Simulation summary

| Crystal | Symmetry | Theory | Modulus of rigidity (G) [GPa] | E-modulus [GPa] | observed |
|---|---|---|---|---|---|
| MnPd<sub>5</sub>Si | #123 | DFT (r2SCAN) | 63 | 167 | - |
| Tl<sub>3</sub>SbS<sub>3</sub> | #160 | DFT (r2SCAN) | 8 | 21 | - |
| BaGa<sub>2</sub>B<sub>2</sub>O<sub>7</sub> | #63 | r²SCAN+rVV10 | 35 | 93 | - |
| kononovite (NaMg(SO<sub>4</sub>)F) | - | DFT (r2SCAN) | 40 | 99 | - |
| Gd7InNb8O32 | C2 | DFT (r2SCAN) | 57 | 151 | - |
| Gd<sub>7</sub>YGa<sub>8</sub>O<sub>24</sub> | #8 | DFT (r2SCAN) | 91 | 236 | - |
| SrMnSbF | P4/nmm | r²SCAN+rVV10 | 30 | 76 | - |
| Mn5Sn7 | I4mm | DFT (r2SCAN) | 32 | 80 | - |
| AgZn2InTe4 | I-4 | DFT (r2SCAN) | 19 | 50 | - |
| HoTcAl | Imma | DFT (PBEsol) | 59 | 154 | - |
| MnRh<sub>4</sub>Ge<sub>2</sub> | #166 | DFT (r2SCAN) | 81 | 214 | - |
| CaFe2O4-type strontium yttrate | - | r²SCAN+rVV10 | 70 | 176 | shear modulus = 64 GPa (polycrystal, 99% dense, ultrasonic pulse-echo), Young's modulus = 162 GPa (polycrystal, 298 K, 98.8% dense, ultrasonic pulse-echo) |